DFT results

formula & space group & system & functional & remark & result & measured \\
\hline
MgZn$_{2}$O$_{3}$ & I$\bar{4}$m2, tetragonal & at 4 GPa & SCAN & - & calculated minimum vertical band gap 1.954 eV & MgZn2O3 (alloy, P63mc): band gap 3.99 eV (film, optical transmission) \\
SrGeO2 & Pmmn & - & r2SCAN+rVV10 & - & calculated minimum vertical band gap 2.166 eV & - \\
Sr$_{3}$V$_{2}$O$_{8}$ & R$\bar{3}$m, rhombohedral & -3.6% biaxial strain in the (0001) plane, other dimensions held & HSE06 hybrid DFT & - & calculated minimum vertical band gap 5.535 eV & unstrained Sr3V2O8 (rhombohedral, R-3m): optical gap 3.85 eV (fundamental absorption boundary, optical absorption) \\
HfGeO4 & I41/amd & - & HSE06 hybrid DFT & - & calculated minimum vertical band gap 6.236 eV & - \\
AgCuIn$_{2}$Se$_{4}$ & I$\bar{4}$2m, tetragonal & - & HSE06 hybrid DFT & - & calculated minimum vertical band gap 0.608 eV; hole conductivity effective mass (directional harmonic mean) 0.200 m₀ & AgCuIn2Se4 (alloy, I-42d): band gap 1.09 eV (film, 300 K, optical transmission) \\
ZnAl6SiN8 & P-42m & - & HISS+SOC & - & calculated minimum vertical band gap 4.682 eV & - \\
NaAgTe & F$\bar{4}$3m, cubic & - & HSE12s & - & calculated minimum vertical band gap 1.504 eV & - \\
ordered Sc$_{0.25}$Al$_{0.75}$N & R3m, rhombohedral & - & HSE06 hybrid DFT & - & calculated minimum vertical band gap 4.482 eV & - \\
ordered Sn$_{0.25}$Si$_{0.75}$ & R$\bar{3}$m, rhombohedral & +3% biaxial strain in the (0001) plane, other dimensions held & HSE06 hybrid DFT & - & calculated minimum vertical band gap 0.573 eV & - \\
InGa$_{3}$P$_{2}$Sb$_{2}$ & Amm2, orthorhombic & on the lattice of InGa3P2As2 & HSE06 hybrid DFT & - & calculated minimum vertical band gap 0.656 eV & - \\
MgCdZn2TeSe3 & Cm & +1.5% shear strain between [010] and [001] & DD-r2SCANH & - & calculated minimum vertical band gap 2.622 eV & - \\
AgLu$_{2}$AsSe$_{2}$ & I$\bar{4}$m2, tetragonal & on the lattice of AgIn2AsSe2 & LC-ωPBE & - & calculated minimum vertical band gap 7.202 eV & - \\
In3AlPAs3 & R3m & - & TM & - & calculated minimum vertical band gap 0.614 eV & - \\
AsOF & Pna2$_{1}$, orthorhombic & +1% uniaxial strain along [001] & r2SCAN+D3(BJ) & - & calculated minimum vertical band gap 4.722 eV & - \\
Ca$_{2}$Al$_{2}$Se$_{5}$ & P$\bar{3}$m1, trigonal & - & GW (G0W0@r2SCAN) & - & calculated minimum vertical band gap 2.403 eV & - \\
monoclinic WO3 & P21/c & - & r2SCAN0+SOC & doubtful: this method may have relaxed the cell to another structure than the given one & calculated minimum vertical band gap 3.894 eV & smallest direct gap 3.5 eV (direct optical gap, photoelectrochemical) \\